DFT results

formula; space group; system; expt.; theory; remark; result
β-O₃U; -; -; formation enthalpy -292.6 kcal/mol (β, 298 K, solution calorimetry); vdW-DF2; -; E_form -3.37 eV atom⁻¹
Heusler AlHfPd₂; Fm3̄m, no. 225; -; -; vdW-DF3-opt2; -; atomic volume 16.2 Å³ per atom
scheelite-type CaMoO4; I41/a; -; -; HSEsol; the highest of several in any direction; LO phonon frequency at Γ 955 cm^-1
spinel CdFe₂O₄; -; -; band gap 2.3 eV; r²SCAN+D4; -; calculated band gap 1.46 eV
Na₂O₃S; P3̄, no. 147; -; formation enthalpy -1095 kJ/mol (298 K); HSE06+D3; -; E_form -1.82 eV atom⁻¹
huntite-type Al₃B₄O₁₂Y; -; -; C33 270.9 GPa (295 K, ultrasonic pulse-echo), C44 74.9 GPa (295 K, ultrasonic pulse-echo); hybrid DFT (HSE06); -; "C33 273 GPa; C44 74.5 GPa; C66 102 GPa"
pyrite-type O₂Ru; -; -; O2Ru (P42/mnm): volume 10.45 Å³/atom (diffraction); DFT-PBEsol; -; atomic volume 9.3 Å³ per atom
akimotoite (MgSiO3); R-3; -; C33 382 GPa (ilmenite structure, 298 K), C44 106 GPa (ilmenite, single crystal), C66 152 GPa (ilmenite, single crystal); BLYP; -; "C33 326 GPa; C44 83.4 GPa; C66 136 GPa"
CCr₂Ge MAX phase; P6₃/mmc, no. 194; -; -; vdW-DF-cx; -; atomic volume 10.9 Å³ per atom
diamond-cubic Ge; -; -; zone-centre LO phonon 300.6 cm⁻¹ (diamond, 300 K); DFT-PBEsol; the same as without the splitting, since it has no polar mode; highest zone-center phonon frequency with LO-TO splitting 285 cm^-1
perovskite CoF₃K; -; -; a = 4.069 Å (cubic, single crystal, 294.6 K, X-ray Bond technique); r²SCANh; -; lattice parameter a 4.048 Å
AsCu₄KS₄; P2₁, no. 4; -; volume 19.65 Å³/atom (293 K, diffraction); optB86b-vdW; -; atomic volume 19.2 Å³ per atom
L12 Rh₃Ta; -; -; -; DFT (r2SCAN); -; cohesive energy (E_c) 6.69 eV atom⁻¹
1T-TiS2; P-3m1; -; volume 18.96 Å³/atom (diffraction); optB88-vdW; -; atomic volume 19.3 Å³ per atom
Cl₄Ta; C2/m, no. 12; -; volume 24.57 Å³/atom (diffraction); r²SCAN+D3; -; atomic volume 24.5 Å³ per atom
Ag; Fm-3m; -; volume 17.06 Å³/atom (diffraction); vdW-DF2; -; atomic volume 20.2 Å³ per atom
Ni₂P; P6̄2m, no. 189; -; a = 5.85, c = 3.37 Å (Fe2P type); BLYP; -; "lattice parameter a 5.975 Å; lattice constant c 3.471 Å"
wurtzite SZn; -; -; volume 19.81 Å³/atom (diffraction); OFR2; -; atomic volume 19.3 Å³ per atom
skutterudite CeRu₄Sb₁₂; -; -; -; hybrid DFT (HSE06); -; magnetization M 0.02 μB/atom
orthorhombic CaN₂Si; -; on the r2SCAN structure; optical gap 4.16 eV (orthorhombic, approximate value, diffuse reflection spectrum); hybrid DFT (HSE06); -; calculated band gap 4.76 eV
olivine LiNiO₄P; -; -; -; BLYP; in its own antiferromagnetic order; magnetization M 0.00 μB/atom
Mn2O3; Pbca; -; volume 10.43 Å³/atom (diffraction); DFT (r2SCAN); -; atomic volume 10.4 Å³ per atom
AgBiP₂S₆; P1̄, no. 2; -; band gap 1.7 eV (powder, 295 K, diffuse reflectance); hybrid DFT (HSE06); it relaxed far from the starting structure; calculated E_g (direct) 2.34 eV
CuSiO₃·H₂O dioptase; -; -; -; revPBE; -; bulk modulus B_0 82 GPa
TlSe-type InSe₂Tl; -; on the r2SCAN+rVV10 structure; band gap 1.1 eV; DD-r²SCANH with spin-orbit coupling; -; calculated band gap 1.21 eV
KBiSe2; R-3m; on the r2SCAN+rVV10 structure; band gap 1.09 eV (powder, diffuse reflectance); G₀W₀@r²SCAN, plus r²SCAN's shift by spin-orbit coupling; -; calculated band gap 1.42 eV
Cs2Hg6S7; P42nm; -; band gap 1.63 eV (single crystal, direct, undoped); r²SCAN-L; -; calculated band gap 0.82 eV
CuSO4·5H2O; P-1; -; a = 5.968, b = 6.096, c = 10.637 Å (single crystal, 100 K, single-crystal X-ray diffraction, on the paper's own axes); revPBE; it relaxed far from the starting structure; "lattice parameter a 6.117 Å; unit-cell parameter b 6.495 Å; lattice constant c 12.657 Å; unit-cell parameter α 89.45 degrees; lattice parameter β 84.13 degrees; unit cell angle ∠(a, b) 73.84 degrees"
cyanospinel C₄K₂N₄Zn; -; -; volume 22.41 Å³/atom (diffraction); r²SCAN0; -; atomic volume 22.2 Å³ per atom
YbP; Fm-3m; -; -; hybrid DFT (HSE06); -; magnetization M 0.39 μB/atom
marcasite-type OsP₂; Pnnm, no. 58; -; -; PBE0; -; calculated E_g (direct) 2.52 eV
delta-S₃Y₂; -; -; -; MS2; -; "lattice parameter a 10.197 Å; unit-cell parameter b 4.024 Å; lattice constant c 17.610 Å; lattice parameter β 98.67 degrees"